DFT results

r2SCAN+U run on Li2VO3 (space group Fddd) finished: average volume per atom = 9 Å3/atom
r2SCAN+rVV10 run on AuCs2P (space group No. 63) finished: average volume per atom = 34 Å3/atom
r2SCAN meta-GGA run on Cs3AgO (space group P63/mmc) finished: average volume per atom = 41 Å3/atom
DFT (PBEsol) run on CuNiLi5Si2 (space group No. 156) finished: average volume per atom = 13 Å3/atom
r2SCAN meta-GGA run on Li2Si (space group No. 166) finished: average volume per atom = 17 Å3/atom
r2SCAN meta-GGA run on CdY2Ge2 (space group No. 127) finished: average volume per atom = 22 Å3/atom
r2SCAN+rVV10 run on BaAuSb (space group P-6m2) finished: average volume per atom = 31 Å3/atom [lab value: BaAuSb (P63/mmc): volume 30.26 Å³/atom (293 K, diffraction)]
DFT (PBE) run on CaLi2Ge2 (space group No. 139) finished: average volume per atom = 20 Å3/atom
HSE06 hybrid DFT run on glaserite-type K1.5Na0.5MoO4 (space group No. 164) finished: average volume per atom = 18 Å3/atom [lab value: K1.5Na0.5MoO4 (C2/c): volume 17.14 Å³/atom (290 K, diffraction)]
r2SCAN meta-GGA run on In5Ti2C (space group No. 164) finished: average volume per atom = 20 Å3/atom
r2SCAN+rVV10 run on niobium(V) oxynitride (space group No. 109) finished: average volume per atom = 13 Å3/atom [lab value: NbON (P21/c): volume 10.65 Å³/atom (diffraction)]
r2SCAN meta-GGA run on KAs8 (space group No. 164) finished: average volume per atom = 24 Å3/atom
rev-vdW-DF2 run on Hf3Se2Br6 (space group No. 10) finished: average volume per atom = 27 Å3/atom
r2SCAN meta-GGA run on GaZnAg6 (space group No. 225) finished: average volume per atom = 17 Å3/atom
DFT (PBE) run on KBaCuO3 (space group Imm2) finished: average volume per atom = 17 Å3/atom
r2SCAN+rVV10 run on K2O2 (space group Immm) finished: average volume per atom = 19 Å3/atom [lab value: K2O2 (Cmce): volume 19.10 Å³/atom (diffraction)]